DFT results

Q: What does r2SCAN give for BC7Na (Pm)?
A: The net magnetic moment μ is 0.0 Bohr magnetons per atom.

Q: What does r2SCAN give for SrCoAl (P4/nmm)?
A: The net magnetic moment μ is 0.0 Bohr magnetons per atom.

Task: estimate the r2SCAN+rVV10 result for Mg3SSe2 (Cmc21).
Answer: net magnetic moment μ 0.0 Bohr magnetons per atom

Q: What does r2SCAN+U give for Ba15Cu8O48PdW8 (Pmm2)?
A: The net magnetic moment μ is 0.0 Bohr magnetons per atom.

Task: estimate the r2SCAN result for Mn2Sb (Cmcm).
Answer: net magnetic moment μ 0.0 Bohr magnetons per atom
When Mn2Sb (P4/nmm) is measured, the net moment is 0.58 μB/atom (roughly, on a bulk sample).

Q: What does HSEsol give for Ga2S3 (P42nm)?
A: The net magnetic moment μ is 0.0 Bohr magnetons per atom.

Task: estimate the PBEsol result for BiMoO5Tl (P-1).
Answer: net magnetic moment μ 0.0 Bohr magnetons per atom

Q: What does r2SCAN+rVV10 give for BrIMg4P2 (I-4)?
A: The net magnetic moment μ is 0.0 Bohr magnetons per atom.

Task: estimate the r2SCAN result for NaTi3ReRu2AlBi (I-4m2).
Answer: net magnetic moment μ 0.0 Bohr magnetons per atom

Q: What does r2SCAN+rVV10 give for Ag2As3Li4Na3 (Cc)?
A: The net magnetic moment μ is 0.0 Bohr magnetons per atom.

Q: What does r2SCAN give for S4Sc3Sr (R-3m)?
A: The net magnetic moment μ is 0.0 Bohr magnetons per atom.

Task: estimate the r2SCAN+rVV10 result for In2AsP (I-42d).
Answer: net magnetic moment μ 0.0 Bohr magnetons per atom

Task: estimate the r2SCAN result for AgOPTh (C2/m).
Answer: net magnetic moment μ 0.0 Bohr magnetons per atom

Task: estimate the r2SCAN result for AcB6C3La2Ni6 (I4/mmm).
Answer: net magnetic moment μ 0.0 Bohr magnetons per atom

Task: estimate the r2SCAN result for Ti35N36 (P3m1).
Answer: net magnetic moment μ 0.0 Bohr magnetons per atom

Q: What does r2SCAN give for Hg4NiTi4 (I4/mmm)?
A: The net magnetic moment μ is 0.0 Bohr magnetons per atom.

Task: estimate the r2SCAN result for O4PaSb (Pna21).
Answer: net magnetic moment μ 0.0 Bohr magnetons per atom

Task: estimate the r2SCAN result for LiGdCd10O8S4 (P1) (remark: the magnetic order is undecided).
Answer: net magnetic moment μ 0.3 Bohr magnetons per atom

Q: What does r2SCAN give for AlMg2Rh2 (I4/mmm)?
A: The net magnetic moment μ is 0.0 Bohr magnetons per atom.

Task: estimate the r2SCAN result for SrPd2As2 (I4/mmm).
Answer: net magnetic moment μ 0.0 Bohr magnetons per atom

Q: What does PBEsol give for Bi2Se (P-3m1)?
A: The net magnetic moment μ is 0.0 Bohr magnetons per atom.

Task: estimate the r2SCAN+rVV10 result for Cl7RbZr6 (P3).
Answer: net magnetic moment μ 0.0 Bohr magnetons per atom

Task: estimate the r2SCAN result for L10 PtZn.
Answer: net magnetic moment μ 0.0 Bohr magnetons per atom

Q: What does r2SCAN give for Al4IrSr (Pmma)?
A: The net magnetic moment μ is 0.0 Bohr magnetons per atom.

Task: estimate the r2SCAN+rVV10 result for CsBa3Si4 (P21/m).
Answer: net magnetic moment μ 0.0 Bohr magnetons per atom

Task: estimate the optB86b-vdW result for STaTe (P-3m1) (remark: the magnetic order is undecided).
Answer: net magnetic moment μ 0.1 Bohr magnetons per atom

Q: What does r2SCAN give for ScRhGe (Pnma)?
A: The net magnetic moment μ is 0.0 Bohr magnetons per atom.

Q: What does HSE06 give for CsH3SSe (Pnma)?
A: The net magnetic moment μ is 0.0 Bohr magnetons per atom.

Q: What does r2SCAN+D4 give for CaHfN15OY14 (P4/mmm)?
A: The net magnetic moment μ is 0.0 Bohr magnetons per atom.

Q: What does r2SCAN give for AgCs2TaTe4 (Fddd)?
A: The net magnetic moment μ is 0.0 Bohr magnetons per atom.

Task: estimate the HSE06 result for cubic SiSr2.
Answer: net magnetic moment μ 0.0 Bohr magnetons per atom

Q: What does r2SCANh give for Y11Ga20AsO48 (P1)?
A: The net magnetic moment μ is 0.0 Bohr magnetons per atom.